Computed values

At the BLYP level, Ni3Sn-type Sc$_3$In shows a μ$_{spin}$(Sc) of 0.30 Bohr magnetons. Experiment gives it an ordered moment of 0.051 μB (for Sc, magnetisation).